DFT results

Q: What does DFT (r2SCAN) give for hexagonal Ba6Ga5Si2Zn5 [No. 187]?
A: The ΔHf is -0.41 eV atom⁻¹.

Q: What does DFT (r2SCAN) give for tetragonal Mg7Pb5Rb6 [No. 107]?
A: The energy relative to competing phases is 25 meV atom⁻¹ and the D(EF) is 0.58 per eV per atom.

Task: estimate the r2SCAN+rVV10 result for beta-CuN3.
Answer: ΔHf 0.54 eV atom⁻¹
When CuN3 (I41/a) is measured, the formation enthalpy is 0.7288 eV/atom (thermochemical measurement).

Q: What does r2SCAN+rVV10 give for cubic Cl6FeNaTl2 [No. 225]?
A: The ΔHf is -1.40 eV atom⁻¹.

Q: What does r2SCAN+rVV10 give for monoclinic Si2Te9Y4 [No. 12]?
A: The net spin moment is 0.00 μ_B/atom.

Q: What does DFT-PBE give for orthorhombic AsFeLi [No. 62]?
A: The ρ is 5.29 g/cc, the energy relative to competing phases is 75 meV atom⁻¹, the E_coh is 3.55 eV atom⁻¹ and the D(EF) is 0.72 per eV per atom.

Q: What does DFT-PBE give for tetragonal O3Sb2 [No. 137]?
A: The volume is 18.0 Å³ per atom.
When O3Sb2 (Fd-3m) is measured, the volume is 17.17 Å³/atom (diffraction).

Task: estimate the DFT (r2SCAN) result for tetragonal BaLi2S2 [No. 139].
Answer: ΔHf -1.85 eV atom⁻¹